## stannite Cu2HgSnSe4 (I-42m), +2% biaxial strain in the (001) plane
PET-OMat-S (machine-learned potential) results
energy relative to the unstrained structure: 3.193 meV atom⁻¹
average in-plane stress (tensile positive): 1.001 GPa

## Fe2Pt3Al (Cmmm), spins alternating (100) planes
PBEsol results
cell volume per atom: 13.6 Å^3/atom

## Ti3SiC4 (#187)
PBEsol+DMFT results
max. long-lived d moment (PM state): 0.045 μ_B
maximum instantaneous local moment of a d shell: 1.517 μ_B
quasi-particle mass in units of the bare band mass: 1.086

## CuCaO2 (#65)
HSE06 results
cell volume per atom: 11.8 Å^3/atom

## C5FeS5 (#15)
HSE06 results
remark: doubtful: it includes the strain energy of another functional's geometry
formation energy per atom: 0.82 eV/atom

## PuSi (#62)
r²SCAN results
net spin moment: 2.94 μB/atom
observed: saturation moment per atom 0.165 μB (saturation magnetisation)

## B5PAs2Sb2 (I-4m2)
rSCAN results
electron effective mass: 0.44 m0

## Zn4Cu4ScYSr2 (#12)
HISS results
calculated band gap Eg: 0.00 eV

## Cu2Y2Cd (#127)
r2SCAN-L results
remark: doubtful: it includes the strain energy of another functional's geometry
formation energy per atom: -0.31 eV/atom

## InAl3N4 (Pm), +3% biaxial strain in the (001) plane
PBEsol results
lowest optical phonon frequency at Γ (imaginary shown as negative): 138.2 1/cm
one-third of the trace of the high-frequency dielectric tensor: 5.429
directionally averaged long-wavelength refractive index: 2.330

## NbAlBa2O6 (#225)
r²SCAN results
remark: doubtful
electron effective mass: 1.01 m0

## NbS (P-6m2), +0.75% uniaxial strain along [1-100]
PBEsol results
density of states within about 0.2 eV of the Fermi energy: 0.598 states/eV per atom
mean carrier speed at the Fermi energy: 5.817 10⁵ m/s
energy relative to the unstrained structure: 0.669 meV atom⁻¹
stress along the uniaxial loading direction (positive for tension): 1.769 GPa

## V2CdSe4 (#12)
PET-OMat-S (machine-learned potential) results
G_VRH: 18.47 GPa
Hill Young's modulus EH: 49.43 GPa
νH: 0.338
longitudinal wave velocity of the polycrystalline aggregate: 3.521 km/s
vt (polycrystal): 1.740 km/s
Debye temperature ΘD from the average sound velocity: 212.1 K

## PdPtNiTe6 (P312)
MACE-MPA-0 (machine-learned potential) results
formation energy per atom: -0.35 eV/atom

## Ti2VNi3 (R-3m), -1% uniaxial strain along [1-100]
LDA results
density of states within about 0.2 eV of the Fermi energy: 1.356 states/eV per atom

## NbCl4 (#12)
rev-vdW-DF2 results
calculated minimum direct energy gap: 0.997 eV

## Ag2MgSiSe4 (#121)
mBEEF results
cell volume per atom: 25.4 Å^3/atom

## BN (F-43m), -1% biaxial strain in the (111) plane
PBE0 results
calculated band gap Eg: 6.61 eV
observed: unstrained BN (β, F-43m): band gap 6.27 eV (indirect)

## Ta2Se3 (#11), +1% uniaxial strain along [100]
HSE06 results
calculated band gap Eg: 0.00 eV

## Al7InN2Sb6 (#25), on the lattice of InAl7N2As6
PBEsol results
nearest-neighbor distance averaged over all atoms: 2.288 Å
average of the 4 shortest interatomic distances from the Sb site: 2.770 Å

## Hg3S2Se (#115), P-4m2 order with 44% unlike pairs
SG4 results
formation energy per atom: -0.14 eV/atom

## Hf2S (#194), -1.6% uniaxial strain along [1-100]
PBEsol results
cell volume per atom: 18.7 Å^3/atom

## La5As4P (#166)
HSE06 results
remark: doubtful: it includes the strain energy of another functional's geometry
formation energy per atom: -1.83 eV/atom

## SrPbMgH6 (P3m1), +3.6% shear strain between [0001] and [1-100]
PBEsol results
calculated minimum direct energy gap: 2.012 eV

## HfVS2Se2 (#164)
r²SCAN results
net spin moment: 0.18 μB/atom

## Sc3As2Se (#164), +1.5% uniaxial strain along [11-20]
PET-OMat-S (machine-learned potential) results
energy relative to the unstrained structure: 1.575 meV atom⁻¹
stress along the uniaxial loading direction (positive for tension): 1.649 GPa

## PdIr (#141), on the lattice of IrNi
HSE06 results
Debye temperature ΘD from the average sound velocity: 481.1 K

## Ce2O2Cl5 (#65), -0.75% biaxial strain in the (010) plane
r²SCAN results
energy relative to the unstrained structure: 1.135 meV atom⁻¹
average in-plane stress (tensile positive): -1.074 GPa

## CaYAu2Sn2 (P-3m1)
AM05 results
formation energy per atom: -0.76 eV/atom

## Pb3CdSe4 (Amm2), at 3 GPa
r2SCAN+rVV10 results
optical transition energy (median): 3.054 eV

## Ca3Sb2P (#189)
r²SCAN results
density ρ: 3.672 g/cm³
nearest-neighbor distance averaged over all atoms: 2.875 Å
lattice constant a: 8.168 Å
unit-cell parameter c: 6.178 Å
average of the 6 shortest interatomic distances from the Ca site: 3.144 Å

## Al5CoNi4 (#123), on the lattice of Ni4AgAl5
LDA (VWN) results
calculated band gap Eg: 0.00 eV